At the AM05 level, ScYSe₂ in R3̄m shows a density of states within about 0.2 eV of the Fermi level of 0.547 states/eV per atom and a mean Fermi velocity of 6.342 10⁵ m/s. According to HSEsol, B2 AlRu in Pm3̄m has a volume of 12.9 Å³/atom. Measurements on it find a volume of 13.39 Å³/atom (diffraction). At the optB88-vdW level, CdSe in P4₂/mnm shows a calculated band gap of 0.63 eV. Measurements on CdSe (α, P63mc) find a band gap of 1.74 eV (298 K). According to DFT-r2SCAN, AsCl₂Br in P1 (under 6 GPa pressure) has a calculated band gap of 1.91 eV. According to optB88-vdW, WNi4 in I4/m has a density of states within about 0.2 eV of the Fermi level of 0.913 states/eV per atom. According to DFT-HSE06, InScPbCa in F4̄3m has a formation energy of -0.39 eV/atom. At the PET-OMAD-S+D3(BJ) (machine-learned potential) level, Ga7As6Sb in R3m shows a volume of 22.7 Å³/atom. According to r2SCAN+rVV10, Co₄Ni in I4/m has a net magnetic moment of 1.60 μB/atom.